Q: What does DFT (PBEsol) give for HfTiNb4 (space group C2/m) (2 + 2 superlattice)?
A: The volume is 17.9 Å³/atom.

Task: estimate the DFT (PBEsol) result for EuCuSeF (space group P4/nmm).
Answer: formation energy -2.01 eV/atom

Q: What does PET-MAD-S 1.6 (machine-learned potential) give for IrPtAl₂ (space group R3̄m) (superlattice with 2/2 periodicity)?
A: The volume is 14.0 Å³/atom.

Q: What does RPA@r2SCAN give for VWC₂ (space group Imm2)?
A: The formation energy is -0.15 eV/atom.

Q: What does DFT (LDA) give for AlGaN₂ (space group P3m1) (superlattice with 1/1 periodicity)?
A: The hole mass (harmonic mean over directions) is 0.708 m_e.

Q: What does hybrid DFT (HSE06) give for rock-salt InAs (remark: doubtful: it includes the strain energy of another functional's geometry)?
A: The formation energy is -0.10 eV/atom.
When InAs (F-43m) is measured, the formation enthalpy is -58.6 kJ/mol, or -0.304 eV/atom (298 K).

Q: What does PET-MAD-S 1.6 (machine-learned potential) give for V₃Mo₃Sn₂ (space group R3̄) (superlattice with 2/2 periodicity)?
A: The volume is 15.7 Å³/atom.

Task: estimate the PET-MAD-S 1.6 (machine-learned potential) result for Rb₄ZnCdPbSn (space group Cm).
Answer: bulk modulus 12 GPa

Q: What does DFT (PBEsol) give for Ti₃In (space group Pmmn)?
A: The density of states within about 0.4 eV of the Fermi level is 1.113 states/eV per atom.

Q: What does SevenNet-l3i5 (machine-learned potential) give for La2Lu2Si2O (space group I4/mmm)?
A: The volume is 23.0 Å³/atom.

Q: What does hybrid DFT (HSE06) give for EuAuAs (space group P6₃/mmc)?
A: The computed band gap is 0.00 eV.
In the lab, it shows a band gap of 0 eV (metallic, no gap).

Q: What does DFT (r2SCAN) give for TaRhCuPt₃ (space group R3m)?
A: The volume is 15.2 Å³/atom.

Task: estimate the DFT (r2SCAN) result for YNi (space group P63/mmc).
Answer: formation energy -0.31 eV/atom

Task: estimate the DFT (r2SCAN) result for Pt2Mo-type VNi₂ (space group Immm).
Answer: bulk modulus 235 GPa

Task: estimate the DFT (r2SCAN) result for LaCuHgAu (space group C2/m) (superlattice with 2/2 periodicity).
Answer: computed band gap 0.00 eV

Task: estimate the DFT (PBEsol) result for B19 TiAu.
Answer: formation energy -0.44 eV/atom

Task: estimate the hybrid DFT (HSE06) result for In₄Bi (space group P3̄m1) (remark: doubtful: it includes the strain energy of another functional's geometry).
Answer: formation energy 0.04 eV/atom

Q: What does PET-OMat-S (machine-learned potential) give for SrNi₂Ge (space group R3̄m)?
A: The bulk modulus is 69 GPa.

Task: estimate the SevenNet-l3i5 (machine-learned potential) result for Ge₂HfZrO₆ (space group Pc) (superlattice with 2/2 periodicity).
Answer: shear modulus (Hill average) 35.71 GPa, Young's modulus (Hill average) 96.07 GPa, Poisson's ratio (Hill average) 0.345, longitudinal speed of sound in a polycrystal 5.133 km/s, transverse speed of sound in a polycrystal 2.495 km/s and elastic Debye temperature 340.0 K

Q: What does DFT (PBEsol) give for B19 WIr (space group Pmma)?
A: The density of states within about 0.4 eV of the Fermi level is 0.627 states/eV per atom.

Q: What does PET-OMat-S (machine-learned potential) give for AuSn4Sb (space group R-3m)?
A: The elastic constant C44 is 2.90 GPa, the highest zone-centre vibration of the computed cell is 122.2 cm⁻¹, the Poisson's ratio (Hill average) is 0.457, the longitudinal speed of sound in a polycrystal is 2.473 km/s, the transverse speed of sound in a polycrystal is 0.696 km/s and the elastic Debye temperature is 76.95 K.

Task: estimate the DFT (r2SCAN) result for TiNbFe₃Pt₃ (space group Pmmm) (superlattice with 2/2 periodicity) (remark: doubtful).
Answer: density of states within about 0.4 eV of the Fermi level 0.512 states/eV per atom, spin polarisation near the Fermi level -67.85 % and largest spin moment on one atom 2.796 μB

Q: What does SOGGA give for IrGe (space group P63/mmc)?
A: The reflectance at 589 nm is 64.74 %, the refractive index at 589 nm is 2.082, the extinction coefficient at 589 nm is 3.758, the refractive index at 193 nm is 2.263 and the extinction coefficient at 193 nm is 2.750.

Q: What does DFT (r2SCAN) give for Ni₂CuAuSn₈ (space group P4/mmm) (superlattice with 1/1 periodicity)?
A: The formation energy is -0.04 eV/atom.